| Formula | Space group | Case | Method | Remark | Result | experiment |
|---|---|---|---|---|---|---|
| MgHgSn2P4 | I-4 | - | HISS | - | calculated widest gap near the Fermi level 1.796 eV; calculated gap between filled and empty levels 1.796 eV | - |
| monoclinic MoLi2OF5 | No. 8 | V_F^0 defect (site 2 of 3), 27-atom cell | N12 | doubtful: the moment doesn't fit the electron count, so bands are partly filled on this k-mesh | calculated widest gap near the Fermi level 3.133 eV; calculated gap between filled and empty levels 0.000 eV | - |
| monoclinic ZnNa2O2 | No. 14 | K_Na defect (site 1 of 2), 1 in 16 | PBEsol+D3 | - | calculated widest gap near the Fermi level 1.584 eV; calculated gap between filled and empty levels 1.584 eV | - |
| rhombohedral Sn2Rb2O3 | No. 166 | Bi_Sn defect, 12.5% Bi | AM05 | doubtful: the moment doesn't fit the electron count, so bands are partly filled on this k-mesh | calculated widest gap near the Fermi level 0.741 eV; calculated gap between filled and empty levels 0.000 eV | - |
| tetragonal aurous chloride | No. 141 | - | GW (G0W0 from r2SCAN) | - | calculated widest gap near the Fermi level 3.510 eV; calculated gap between filled and empty levels 3.510 eV | - |
| rhombohedral CsClF2 | No. 166 | I_Cl defect, 1 in 8 | GGA-PBEsol | - | calculated widest gap near the Fermi level 3.058 eV; calculated gap between filled and empty levels 3.058 eV | - |
| anticotunnite dilithium oxide | - | Cr_Li defect (3-fold site), 1 in 32 | GGA-PBEsol | doubtful | calculated widest gap near the Fermi level 2.439 eV | undoped Li2O (Fm-3m): band gap = 8.0 eV (single crystal) |
| orthorhombic AlGa2Sb3 | No. 25 | - | r²SCAN | - | calculated widest gap near the Fermi level 0.713 eV; calculated gap between filled and empty levels 0.713 eV | - |
| triclinic Sn4Si4CGe7 | No. 1 | Ga_Si defect (site 4 of 4), 1 in 8 | HSE | - | calculated widest gap near the Fermi level 0.249 eV; calculated gap between filled and empty levels 0.000 eV | - |
| monoclinic calcium wolframate | No. 15 | - | GGA-PBEsol | - | calculated widest gap near the Fermi level 3.994 eV; calculated gap between filled and empty levels 3.994 eV | - |
| rhombohedral Zn5CdS5Se | No. 146 | Cu_i^0 defect, 24-atom cell | HSE | doubtful: the moment doesn't fit the electron count, so bands are partly filled on this k-mesh | calculated widest gap near the Fermi level 2.142 eV; calculated gap between filled and empty levels 0.000 eV; net spin moment of the cell 0.750 μB; largest spin moment on one atom 0.135 μB | - |
| hexagonal zinc telluride | No. 181 | Rh_Zn defect, 1 in 12 | HSE | doubtful: a hybrid seldom loses a moment, so this one has probably kept a false state from its start | calculated widest gap near the Fermi level 0.333 eV; calculated gap between filled and empty levels 0.000 eV; net spin moment of the cell 0.000 μB; largest spin moment on one atom 0.000 μB | undoped ZnTe (F-43m): band gap = 2.26 eV |
| beta-cristobalite silicon(IV) oxide | No. 122 | - | LDA | - | calculated widest gap near the Fermi level 5.613 eV; calculated gap between filled and empty levels 5.613 eV | SiO2 (phase not stated): band gap = 9.0 eV (300 K) |
| monoclinic Ge2STe | No. 9 | O_i^0 defect, 32-atom cell | HSE | - | calculated widest gap near the Fermi level 0.290 eV; calculated gap between filled and empty levels 0.000 eV | - |
| tetragonal SnMg2SiP4 | No. 82 | Ge_Sn defect, 1 in 8 | r2SCAN+D3(BJ) | - | calculated widest gap near the Fermi level 1.907 eV; calculated gap between filled and empty levels 1.907 eV | - |
| rhombohedral IrTe6I3 | No. 167 | Br_I defect, 1 in 12 | TPSSh | - | calculated widest gap near the Fermi level 1.486 eV; calculated gap between filled and empty levels 1.486 eV | - |